Calculated properties

Within GGA-PBEsol, CuAu-ordered InGaSb2 is found to have a ΔE relative to P3m1 of -15.19 meV per atom.
Within r²SCAN, B1 GaN (remark: without LO-TO splitting) is found to have a highest Γ-point phonon frequency of 264 cm-1. As measured, GaN (F-43m) has a highest zone-centre phonon of 552 cm⁻¹.
Within LDA, CaCN2 (R-3m) (+4.5% shear deformation between [0001] and [1-100]) (remark: doubtful) is found to have a CBM effective mass of 0.58 m_0.
Within PBE+D3(BJ), HfCl3 (P63/mcm) (P = 2 GPa) is found to have a mean atomic volume of 23 A^3/atom.
Within GGA-PBEsol, Hg2Zn2S3Se (P3m1) is found to have a shear modulus (VRH average) of 20.91 GPa, a VRH Young's modulus of 56.43 GPa, an elastic stiffness constant C11 of 84.70 GPa, an elastic stiffness constant C12 of 47.88 GPa, an elastic stiffness constant C13 of 45.13 GPa and an elastic stiffness constant C33 of 122.8 GPa.
A freestanding sheet of TaSnS4 (uniaxially strained in-plane by -0.75%, normal to a shortest lattice vector) was studied in LDA, where its density of states within about 0.2 eV of the Fermi energy equals 0.422 states/eV per atom, its E_strain equals 0.381 meV per atom and its σ2D (uniaxial, tensile positive) equals -0.551 N/m.
AuCu3-type ScPd3 was studied in GGA-PBE, where its ρ_calc equals 9.393 g/cm³, its nearest-neighbor distance averaged over all atoms equals 2.834 angstrom, its unit-cell parameter a equals 4.008 angstrom and its average Sc-site bond length (12 nearest neighbors) equals 2.834 angstrom. When ScPd3 (Pm-3m) is measured, a = 3.982 Å (diffraction).
Pd (under biaxial strain of -2% in the (001) plane) was studied in MEAM (force field), where its mean atomic volume equals 15 A^3/atom. Experimentally, unstrained Pd (Fm-3m) has a volume of 14.71 Å³/atom (diffraction).